First-principles data

When a two-dimensional (2D) nanosheet of ClOTi is calculated with DFT-PBEsol, the work function Φ is 5.16 eV.
When zinc-blende CdTe (space group F-43m) (+2% biaxial strain in the (111) plane) is calculated with bond-order (force field), the average volume per atom is 35.0 Å3/atom. Experiment gives unstrained CdTe (F-43m) a volume of 34.01 Å³/atom (diffraction).
When FeGe2 (space group Fmmm) (+3% shear strain between [100] and [001]) is calculated with DFT-PBE, the DOS near EF (about ±0.4 eV) is 0.451 states/eV per atom and the max. atomic spin moment ms is 1.274 μB. Experimentally, unstrained FeGe2 (I4/mcm) has an ordered moment of 1 μB (for Fe, 4.2 K, approximate).
When Ca2TiRuO6 (space group P4/mmm) is calculated with DFT-PBEsol (remark: doubtful), the spin polarization P close to the Fermi level is 24.56 % and the max. atomic spin moment ms is 0.487 μB.
When GaN4Sc3 (space group P21/m) is calculated with PET-OMat-S (machine-learned potential), the enthalpy of formation is -1.46 eV/atom.
We ran PET-OMAD-S (machine-learned potential) on AlGaMgO4 (space group Imma) (+3% biaxial strain in the (001) plane) and found that its average volume per atom is 10.2 Å3/atom.
When NbSe3Ta (space group P21/m) is calculated with DFT-PBE, the a-axis length is 6.650 Å, the lattice parameter b is 3.434 Å, the unit-cell edge length c is 9.263 Å, the mass density is 8.270 g/cm³, the mean nearest-neighbour (NN) spacing is 2.585 Å and the ∠(a, c) of the conventional cell is 104.2 deg.
We ran DFT-r2SCAN on O3PbTe (space group P21/m) (-2% uniaxial strain along [010]) and found that its average volume per atom is 17.6 Å3/atom. When unstrained O3PbTe (C2/c) is measured, the volume is 17.79 Å³/atom (diffraction).
When NbCr2C3 (space group P-62m) (at 10 GPa) is calculated with DFT-r2SCAN, the a-axis length is 4.845 Å, the unit-cell edge length c is 2.687 Å, the mass density is 7.080 g/cm³, the mean nearest-neighbour (NN) spacing is 2.080 Å and the average Cr-site bond length (6 nearest neighbors) is 2.058 Å.
When Al4As5Ga2N (space group P3m1) is calculated with DFT-PBE (remark: doubtful: it includes the strain energy of another functional's geometry), the enthalpy of formation is -0.32 eV/atom.
We ran HSE06@PBE on HgSe4Zn3 (space group Pm) (-1.5% biaxial strain in the (010) plane, other dimensions held) and found that its calculated band-gap energy is 1.63 eV.
When BaO6SrTi2 (space group I4mm) is calculated with mBJ (remark: doubtful: the cell's symmetry or starting geometry may have kept it from a lower structure), the CBM effective mass is 0.88 m₀.
We ran DFT-r2SCAN on RbNiCl3 (space group P63/mmc) and found that its average volume per atom is 24.7 Å3/atom. Experiment gives it a volume of 24.74 Å³/atom (diffraction).
When CF5Y3 (space group P-62m) (at 2 GPa) is calculated with DFT-PBEsol, the CBM effective mass is 0.50 m₀.
When MnNa5O4 (space group Pmn21) (spins alternating (001) planes) is calculated with PW91, the max. atomic spin moment ms is 3.323 μB.
When BiPbSbSn (space group R3m) (at 1 GPa) is calculated with DFT-PBE, the average volume per atom is 33.8 Å3/atom.